Experimentally, Na3Si17 (Fd-3m) has a = 14.712 Å (clathrate-II, 300 K, synchrotron powder XRD). We ran AM05 on type-II clathrate Na3Si17 and found that its lattice parameter a is 14.692 Å. Measurements on Bi2O2(SeO3) (Aem2) find a = 11.425, b = 16.244, c = 5.487 Å (293 K, diffraction, on the paper's own axes). We ran HSE06+D3 on alpha-Bi2O2(SeO3) [Aem2] and found that its lattice parameter a is 11.319 Å, its b-axis length is 16.158 Å and its c lattice constant is 5.437 Å. In the lab, CaSiN2 (Pbca) shows a = 5.123, b = 10.207, c = 14.823 Å (150 K, diffraction, on the paper's own axes). When orthorhombic CaSiN2 is calculated with B3LYP, the lattice parameter a is 5.180 Å, the b-axis length is 10.299 Å and the c lattice constant is 14.782 Å. As measured, NaCl (Fm-3m) has a = 5.64 Å. We ran r2SCAN meta-GGA on halite (NaCl) and found that its lattice parameter a is 5.619 Å. Experimentally, Ca(OH)2 (P-3m1) has a = 3.6, c = 4.9 Å (CdI2 type). When Ca(OH)2 [P-3m1, No. 164] is calculated with MS2, the lattice parameter a is 3.595 Å and the c lattice constant is 4.844 Å. As measured, Cs2SnI6 (Fm-3m) has a = 11.642 Å (cubic K2PtCl6 type, 300 K, powder XRD). When Cs2SnI6 [Fm-3m] is calculated with r²SCANh, the lattice parameter a is 11.825 Å. As measured, Mg2Ge (Fm-3m) has a = 6.38 Å (antifluorite, 298 K). When antifluorite Mg2Ge is calculated with DFT-LDA, the lattice parameter a is 6.285 Å. When MgCO3 (R-3c) is measured, a = 4.633, c = 15.013 Å (magnesite, single crystal, natural crystal). We ran r²SCAN+D4 on calcite-type MgCO3 and found that its lattice parameter a is 4.629 Å and its c lattice constant is 14.881 Å. Experiment gives OsSe2 (Pa-3) a = 5.945 Å (pyrite type). When OsSe2 [Pa-3, No. 205] is calculated with DFT (PBEsol), the lattice parameter a is 5.936 Å. In the lab, GeS2 (Fdd2) shows a = 11.66, b = 22.34, c = 6.86 Å (diffraction, on the paper's own axes). We ran vdW-DF-cx on orthorhombic GeS2 [Fdd2] and found that its lattice parameter a is 11.754 Å, its b-axis length is 22.509 Å and its c lattice constant is 6.881 Å. When EuCdGeS4 [Ama2, No. 40] is calculated with optB88-vdW, the lattice parameter a is 10.181 Å, the b-axis length is 10.104 Å and the c lattice constant is 6.501 Å. In experiments on Re2C (P63/mmc), a = 2.842, c = 9.858 Å (powder XRD). We ran HSE06 hybrid DFT on Re2C [P6_3/mmc, No. 194] and found that its lattice parameter a is 2.834 Å and its c lattice constant is 9.788 Å. We ran HSE06+D3 on ZnMoO4 [P-1] (remark: D3 may have made this false) and found that its lattice parameter a is 6.919 Å, its b-axis length is 8.322 Å, its c lattice constant is 9.592 Å, its lattice angle α is 96.67 °, its crystallographic angle β is 106.93 ° and its unit-cell parameter γ is 101.67 °. As measured, LiB3O5 (Pna21) has a = 8.444, b = 7.377, c = 5.189 Å (173 K, diffraction, on the paper's own axes). When LBO (LiB3O5) is calculated with HSE06+D3, the lattice parameter a is 8.310 Å, the b-axis length is 7.295 Å and the c lattice constant is 5.180 Å. In the lab, FeTe (P4/nmm) shows a = 3.827, c = 6.293 Å (295 K, powder X-ray diffraction). We ran vdW-DF-cx on PbO-type FeTe and found that its lattice parameter a is 3.594 Å and its c lattice constant is 6.363 Å. When Ca2InNbO6 [P2_1/c, No. 14] is calculated with RPBE, the lattice parameter a is 5.615 Å, the b-axis length is 5.816 Å, the c lattice constant is 9.842 Å and the crystallographic angle β is 124.86 °.